{"formula": "Co2FeAl", "sg": "Fm-3m", "case": "+1.5% uniaxial strain along [001], other dimensions held", "xc": "vdW-DF-cx", "mean Fermi velocity [10⁵ m/s]": 5.976, "largest spin moment on one atom [μB]": 2.793, "measured": "CoFe0.5Al0.5 (Pm-3m): ordered moment = 2.68 μB (film, 10 nm, for Fe, 300 K, XMCD sum rules)"}
{"formula": "gallium antimonide", "sg": "I-4m2, tetragonal", "case": "-0.75% uniaxial deformation along [110]", "xc": "PET-MAD-S 1.6 (machine-learned potential)", "lowest optical phonon at the zone centre (negative if imaginary) [cm⁻¹]": 74.56}
{"formula": "Al3P2As", "sg": "P3m1", "case": "+3.38% shear strain between [11-20] and [1-100]", "xc": "DFT-PBEsol", "mean electron mass [m_e]": 0.32}
{"formula": "CrI2", "sg": "P21", "case": "+4.5% biaxial strain in the (010) plane, other dimensions held", "xc": "SCAN", "remark": "doubtful", "hole mass (harmonic mean over directions) [m_e]": 2.416}
{"formula": "Ge2SeTe", "case": "free-standing 2D crystal, uniaxially strained in-plane by +2%, normal to a shortest lattice vector", "xc": "GLLB-SC", "calculated smallest direct gap [eV]": 1.232}
{"formula": "cadmium silicon phosphide", "sg": "I-42d, tetragonal", "case": "with the lattice vectors of CdSiAs2", "xc": "DFT-PBEsol", "remark": "without LO-TO splitting", "top optical phonon [cm-1]": 399}
{"formula": "AlBiSc2O6", "sg": "R32", "xc": "PW91", "mean electron mass [m_e]": 0.86}
{"formula": "Sc4In2AlN7", "sg": "R3m", "xc": "DFT-PBE", "hole mass (harmonic mean over directions) [m_e]": 0.536}
{"formula": "MoGeHf", "sg": "I4mm", "xc": "optB86b-vdW", "calculated band gap [eV]": 0.0}
{"formula": "WMoMnB2", "sg": "Cmmm, orthorhombic", "case": "under biaxial strain of -2.25% in the (001) plane", "xc": "DFT-PBEsol", "density of states within about 0.2 eV of the Fermi level [states/eV per atom]": 0.560, "spin polarisation near the Fermi level [%]": 18.97, "largest spin moment on one atom [μB]": 1.658, "energy relative to the unstrained cell [meV/atom]": 18.17, "mean in-plane stress, positive in tension [GPa]": -12.11}
{"formula": "CdZnSn2O6", "sg": "R3, rhombohedral", "case": "under biaxial strain of -1.6% in the (0001) plane", "xc": "DFT-PBE", "lattice constant a [Å]": 5.390, "lattice constant c [Å]": 14.93, "density [g/cm³]": 6.781, "mean distance to the nearest neighbour [Å]": 2.075, "shortest distance from Zn to its first shell of neighbours [Å]": 2.065, "longest distance from Zn to its first shell of neighbours [Å]": 2.065}
{"formula": "Hg4SSeTe2", "sg": "R3m, rhombohedral", "xc": "DFT-PBE", "volume [Å³/atom]": 33}
{"formula": "BaCoSO", "sg": "Cmcm, orthorhombic", "case": "spin polarization neglected", "xc": "DFT-PBE", "remark": "doubtful: it includes the strain energy of another functional's geometry", "energy relative to the ferromagnetic start [meV per Co atom]": 289.6}
{"formula": "B5P3As2", "sg": "R3m, rhombohedral", "case": "-1.5% uniaxial deformation along [0001]", "xc": "GFN1-xTB (tight binding)", "volume [Å³/atom]": 12}
{"formula": "Pd2IrNiGe2", "sg": "P-6m2, hexagonal", "xc": "PET-OMat-S (machine-learned potential)", "lowest optical phonon at the zone centre (negative if imaginary) [cm⁻¹]": -83.49}
{"formula": "MgAg2GeTe4", "sg": "I-4, tetragonal", "case": "(001)-plane biaxial strain: -2.4%, cell clamped out of plane", "xc": "DFT-PBEsol", "mean distance to the nearest neighbour [Å]": 2.631, "shortest distance from Ge to its first shell of neighbours [Å]": 2.588, "longest distance from Ge to its first shell of neighbours [Å]": 2.588}
{"formula": "Ba2AlPSe6", "sg": "P4/mmm, tetragonal", "xc": "DFT-PBE", "volume [Å³/atom]": 26}
{"formula": "GeSn2S3Se3", "case": "free-standing 2D crystal", "xc": "MS2", "hole mass (harmonic mean over directions) [m_e]": 0.543}
{"formula": "delta-molybdenum mononitride", "sg": "P63mc, hexagonal", "case": "under biaxial strain of -3% in the (0001) plane", "xc": "DFT (LDA)", "density of states within about 0.4 eV of the Fermi level [states/eV per atom]": 0.433, "energy relative to the unstrained cell [meV/atom]": 39.10, "mean in-plane stress, positive in tension [GPa]": -22.82}
{"formula": "CuZn2O3", "sg": "R3, rhombohedral", "case": "under 5 GPa", "xc": "LAK", "net moment [μB/atom]": 0.2}
{"formula": "CrNiSe2", "sg": "P-3m1", "xc": "DFT-PBE", "remark": "doubtful", "density of states within about 0.2 eV of the Fermi level [states/eV per atom]": 0.573, "mean Fermi velocity [10⁵ m/s]": 3.376, "spin polarisation near the Fermi level [%]": 53.07, "largest spin moment on one atom [μB]": 2.729}
{"formula": "beta-sodium disulfide", "case": "under biaxial strain of +1% in the (0001) plane", "xc": "CHGNet 0.3.0 (machine-learned potential)", "volume [Å³/atom]": 23, "measured": "unstrained NaS (R-3m): volume = 26.23 Å³/atom (diffraction)"}
{"formula": "ZrSnS4", "sg": "P2/m", "case": "+2% uniaxial strain along [001]", "xc": "DFT (LDA)", "volume [Å³/atom]": 21}
{"formula": "layered perovskite distrontium ruthenate", "case": "under biaxial strain of +3% in the (100) plane", "xc": "DFT-PBE", "volume [Å³/atom]": 14, "measured": "unstrained Sr2RuO4 (I4/mmm): volume = 13.56 Å³/atom (diffraction)"}
{"formula": "eitelite Na2MgC2O6", "xc": "HSE06+D3(BJ)-ATM", "calculated band gap [eV]": 6.5}
{"formula": "SnSi3", "sg": "R3m, rhombohedral", "xc": "DFT (r2SCAN)", "density [g/cm³]": 3.581, "mean distance to the nearest neighbour [Å]": 2.417, "lattice constant a [Å]": 4.046, "lattice constant c [Å]": 19.92, "mean distance from the Sn site to its 4 nearest neighbours [Å]": 2.549}
{"formula": "LaBi3", "sg": "Pm-3m, cubic", "xc": "rSCAN", "density of states within about 0.2 eV of the Fermi level [states/eV per atom]": 0.543}
{"formula": "PbSi5N8", "sg": "R-3m, rhombohedral", "case": "under biaxial strain of +4.5% in the (0001) plane", "xc": "DFT-PBEsol", "remark": "without LO-TO splitting", "top optical phonon [cm-1]": 778}
{"formula": "vanadium nitride", "sg": "Fm-3m, cubic", "case": "under 9 GPa", "xc": "BLYP", "volume [Å³/atom]": 9, "measured": "VN (Fm-3m) at ambient pressure: volume = 8.79 Å³/atom (diffraction)"}
{"formula": "MnPO3", "sg": "C2/m, monoclinic", "xc": "rSCAN", "calculated band gap [eV]": 3.4}
{"formula": "Zn2SnGeO6", "sg": "R3", "xc": "MACE-MPA-0 (machine-learned potential)", "volume [Å³/atom]": 11}
{"formula": "tellurium monoiodide", "case": "free-standing 2D crystal, -0.75% in-plane biaxial strain", "xc": "PBE+D3", "hole mass (harmonic mean over directions) [m_e]": 1.152}